DFT results

With DFT-HSE06, we obtain for Cu3TeS3Br in R3m a calculated band gap of 2.03 eV.

Calculations on WMo2Te6 in Cm with DD-r²SCANH with spin-orbit coupling yield a calculated band gap of 0.90 eV.

With DFT-HSE06, we obtain for Pt2SeS in P-4m2 a calculated band gap of 1.37 eV.

Calculations on RbPbF3 in R3c with DFT-HSE06 yield a calculated band gap of 5.14 eV.

Calculations on Mo2CH in P6_3/mmc with DFT-r2SCAN yield a calculated band gap of 0.00 eV.

Calculations on Ba2HfSi2O8 in P4bm with DFT-r2SCAN yield a calculated band gap of 5.06 eV.

Calculations on Ba3Th3Sb2As4 in P-3m1 with DFT-HSE06 yield a calculated band gap of 0.16 eV.

Calculations on Nb3N5 in Cmcm with DFT-HSE06 yield a calculated band gap of 1.73 eV.

Calculations on Rb2KNaO2 in Ibam with DD-r²SCANH with spin-orbit coupling yield a calculated band gap of 4.93 eV.

With DFT-HSE06, we obtain for MgGa2S4 in I-42m a calculated band gap of 3.26 eV.

Calculations on LiReIr4Zn2 in P-6m2 with DFT-r2SCAN yield a calculated band gap of 0.00 eV.

With r²SCAN+D4, we obtain for ZrIrBi in F-43m a calculated band gap of 0.61 eV.

With HSE06+D3, we obtain for LiAsTe2 in R-3m a calculated band gap of 1.12 eV.

With DFT-HSE06, we obtain for Li2Zn3SiAs4 in I-42m a calculated band gap of 1.44 eV.

Calculations on Cs2AuSn2 in C2/c with DFT-r2SCAN yield a calculated band gap of 0.00 eV.

With DFT-HSE06, we obtain for TlCuSb2Te4 in R3m a calculated band gap of 0.72 eV.

Calculations on CsRbBr5Cl in Pmn2_1 with G0W0 with spin-orbit coupling yield a calculated band gap of 4.54 eV.

Calculations on SbS2 in C2/m with r²SCAN+rVV10 yield a calculated band gap of 1.34 eV.

Calculations on WSeS in P-6m2 with optB86b-vdW yield a calculated band gap of 0.85 eV. Experiment gives WSeS (P3m1) an optical gap of 1.84 eV (film, 1 layer, photoluminescence band centre).

Calculations on AgHg in P-6m2 with DFT-r2SCAN yield a calculated band gap of 0.00 eV.

With r²SCAN+rVV10, we obtain for KLi4Sb4 in Immm a calculated band gap of 0.00 eV.

Calculations on Ba2Sn2TeS3 in P1 with DFT-r2SCAN yield a calculated band gap of 0.95 eV.

With r²SCAN+rVV10, we obtain for ScSiTe in P-6m2 a calculated band gap of 0.00 eV.

Calculations on Ba11Sb3Te5F21 in P3m1 with HSE06+D3 yield a calculated band gap of 0.62 eV.